First-principles data

At the HSE level, BiIMgSe2 (#12) shows a calculated smallest direct band-gap energy Eg,dir of 2.32 eV.

According to HSE, As3SbTe6 (#8) has a calculated smallest direct band-gap energy Eg,dir of 0.74 eV and a calculated band gap including spin-orbit coupling of 0.53 eV.

At the r2SCANh level, NbO24P6SbSn2 (#146) shows a calculated smallest direct band-gap energy Eg,dir of 4.74 eV, a calculated band gap including spin-orbit coupling of 4.68 eV, a crystal density of 3.66 g/cm3 and a ΔE vs. competing phases of -3 meV per atom.

According to HSE, Sr3Al2O6 (R-3m) has a calculated smallest direct band-gap energy Eg,dir of 4.94 eV and a calculated band gap including spin-orbit coupling of 4.92 eV. As measured, Sr3Al2O6 (Pa-3) has a band gap of 6.3 eV.

According to HSE06+D3, AsSmTe (#62) (remark: 4f levels left out) has a calculated smallest direct band-gap energy Eg,dir of 0.55 eV and a calculated band gap including spin-orbit coupling of 0.38 eV.

At the HSE level, bismuth orthotantalate (#52) shows a calculated smallest direct band-gap energy Eg,dir of 4.57 eV, a calculated band gap including spin-orbit coupling of 4.26 eV, a crystal density of 9.04 g/cm3 and a ΔE vs. competing phases of -34 meV per atom. As measured, BiTaO4 (P-1) has a band gap of 2.77 eV (powder, UV-visible diffuse reflectance). As measured, BiTaO4 (phase not stated) has a band gap of 2.6 eV and a density of 9.149 g/cm³ (from XRD lattice parameters).

At the HSE level, scheelite-type barium molybdate(VI) shows a calculated smallest direct band-gap energy Eg,dir of 5.50 eV and a calculated band gap including spin-orbit coupling of 5.49 eV. Experimentally, it has an optical gap of 4.47 eV (scheelite, powder, ball-milled 30 min at 850 rpm, crystallite size 27 nm, UV-Vis absorption) and an optical gap of 4.5 eV (scheelite, powder, ball-milled 5 h at 500 rpm, crystallite size 24 nm, UV-Vis absorption).

At the r2SCAN+U level, O9Sc4V2 (#165) shows a calculated smallest direct band-gap energy Eg,dir of 1.51 eV.

At the HSE level, Bi2LaLi3 (#164) shows a calculated smallest direct band-gap energy Eg,dir of 1.10 eV and a calculated band gap including spin-orbit coupling of 0.00 eV.

At the r2SCANh level, AgO3Sr2 (#71) shows a calculated smallest direct band-gap energy Eg,dir of 0.90 eV, a calculated band gap including spin-orbit coupling of 0.74 eV, a crystal density of 5.89 g/cm3 and a ΔE vs. competing phases of -8 meV per atom.

At the HSE level, AgAlSe4Zn2 (#82) shows a calculated smallest direct band-gap energy Eg,dir of 2.09 eV and a calculated band gap including spin-orbit coupling of 1.98 eV.

At the HSE level, RuSb3O7 (C2) shows a calculated smallest direct band-gap energy Eg,dir of 0.85 eV and a calculated band gap including spin-orbit coupling of 0.61 eV.

At the HSE level, SrB2S4 (P21/c) shows a calculated smallest direct band-gap energy Eg,dir of 3.82 eV and a calculated band gap including spin-orbit coupling of 3.82 eV.

According to r2SCAN+U+rVV10, KCo(C2H8N2)(CO3)2·H2O (#13) has a calculated smallest direct band-gap energy Eg,dir of 3.87 eV.

At the HSE level, calcium-ferrite-type CaGa2O4 shows a calculated smallest direct band-gap energy Eg,dir of 5.18 eV and a calculated band gap including spin-orbit coupling of 5.08 eV.

According to HSE, X2-yttrium oxyorthosilicate has a calculated smallest direct band-gap energy Eg,dir of 6.48 eV, a calculated band gap including spin-orbit coupling of 6.48 eV, a crystal density of 4.41 g/cm3 and a ΔE vs. competing phases of -34 meV per atom. Experimentally, Y2SiO5 (C2/c) has an optical gap of 6.69 eV (8 K) and a density of 4.44 g/cm³ (monoclinic C2/c, single crystal).